According to rev-vdW-DF2, trigonal ordered TiS₀.₂₅Te₁.₇₅ [P3m1, #156] has a density of 5.912 g/cm3, a mean nearest-neighbor separation of 2.731 angstrom, a lattice parameter along the a axis of 3.690 angstrom, a c lattice constant of 26.60 angstrom and a mean Ti-site bond distance (CN = 6) of 2.748 angstrom. According to DFT (PBE), tetragonal CoMoNiSi₆ [I4mm, #107] ((001)-plane biaxial strain: -1.5%) has a lattice parameter along the a axis of 3.587 angstrom, a c lattice constant of 19.30 angstrom, a density of 5.111 g/cm3, a mean nearest-neighbor separation of 2.340 angstrom, a shortest Mo nearest-neighbour distance of 2.583 angstrom and a distance from Mo to its farthest first-shell neighbor of 2.625 angstrom. According to PBE0@PBE, monoclinic Cd₃O₈Sn₂Zn [Pm, #6] has a calculated electronic band gap of 2.77 eV. According to HSE06 hybrid DFT, monoclinic AsNb₂O₁₀Ta [Pm, #6] (uniaxial strain ∥ [010]: -2%) has a calculated minimum vertical band gap of 2.256 eV. According to DFT (PBEsol), tetragonal HIK₂ [P4/mmm, #123] (1 GPa) has a directionally averaged hole effective mass (harmonic mean) of 0.742 m₀. At the DFT (PBEsol) level, cubic GaGe [F4̄3m, #216] (using the SnGe cell parameters) shows a mean nearest-neighbor separation of 2.648 angstrom and a mean Ga-site bond distance (CN = 4) of 2.648 angstrom. At the DFT (PBE) level, tetragonal Ca₂N₂Zn [I4/mmm, #139] (under uniaxial strain of +2.4% in the [110] direction, other dimensions fixed) (remark: without LO-TO splitting) shows a highest-frequency Γ mode without LO–TO splitting of 655 1/cm. At the PBE+U level, BiCrMoO6 [P42nm] shows an E_f of -1.97 eV per atom. At the DFT-LDA level, trigonal NbS₄Ti [P3̄m1, #164] shows a volume per atom of 17.5 Å3/atom. At the PET-OMat-S (machine-learned potential) level, monoclinic Fe₃Mn₄Pd₃Pt₂ [P2/m, #10] (remark: not the ground state) shows an E_f of -0.09 eV per atom. At the DFT (PBEsol) level, trigonal Ge₂Lu₂O₅ [P3̄m1, #164] shows a calculated minimum vertical band gap of 0.799 eV. Experiment gives unstrained ZnSe (zinc blende, F-43m) a highest zone-centre phonon of 205 cm⁻¹ (powder, 300 K, Raman scattering). According to DFT (PBE), wurtzite zinc(II) selenide ((0001)-plane biaxial strain: +2%) (remark: without LO-TO splitting) has a highest-frequency Γ mode without LO–TO splitting of 201 1/cm. At the BLYP level, orthorhombic AlInMgO₄ [Imma, #74] (uniaxial strain ∥ [001]: -1%) shows an elastic strain energy of 0.513 meV/atom and a σ (uniaxial, tension positive) of -1.309 GPa. At the GW (G0W0@PBEsol) level, cubic perovskite calcium tin oxide (2.5 GPa) shows a calculated minimum vertical band gap of 4.742 eV. At the r²SCAN+rVV10 level, monoclinic Mo₂SeTa₂Te₇ [Pm, #6] shows an E_f of -0.40 eV per atom. Measurements on unstrained ZnGa2Se4 (defect chalcopyrite, I-4) find a band gap of 2.2 eV (298 K, approximate). According to HSE06@PBE, defect chalcopyrite zinc gallium selenide (strained +1.5% in shear between [110] and [001]) has a calculated electronic band gap of 2.33 eV. At the optB88-vdW level, monoclinic O₉Pb₃Ti₂Zr [Pm, #6] (remark: doubtful) shows an average electron effective mass of 1.04 m₀. According to PBE+D3(BJ), rhombohedral AgLaSeTe [R3m, #160] (remark: doubtful: the cell's symmetry or starting geometry may have kept it from a lower structure) has an elastic modulus C44 of 8.71 GPa. At the MACE-MPA-0 (machine-learned potential) level, tetragonal cadmium ferrite [I4₁/amd, #141] ((001)-plane biaxial strain: +1%) shows a volume per atom of 12.5 Å3/atom. At the DFT (PBE) level, tetragonal Al₂O₆PbTi [I4̄2m, #121] (5 GPa) shows a volume per atom of 10.1 Å3/atom. According to DFT (PBEsol), hexagonal MoP₂V [P6̄m2, #187] (remark: doubtful: it includes the strain energy of another functional's geometry) has an E_f of -0.54 eV per atom. Experiment gives unstrained SiO2 (P3221) a volume of 12.55 Å³/atom (diffraction). According to DFT (PBEsol), quartz (silicon dioxide) [P3₂21, #154] ((0001)-plane biaxial strain: +2.4%) has a volume per atom of 12.5 Å3/atom. According to HSE06 hybrid DFT, tetragonal O₆Sr₂TiZr [P4/mmm, #123] has a calculated electronic band gap of 3.78 eV. At the DFT (PBE) level, orthorhombic ordered Zr₀.₅Hf₀.₅Se₂ [Pmmn, #59] shows a volume per atom of 24.4 Å3/atom.